When the (110) surface of AlLiSe₂ (space group I-42d, no. 122) (4.1 Å thick layer) is calculated with DFT (PBEsol), the theoretical band gap is 3.15 eV. Measurements on bulk AlLiSe2 (Pna21) find a band gap of 3.6 eV (powder, optical band gap).
We ran DFT (PBEsol) on the (101) surface of ordered W₀.₁Mo₀.₉ (space group P4/mmm, no. 123) (9.2 Å thick layer) and found that its vacuum work function is 3.91 eV.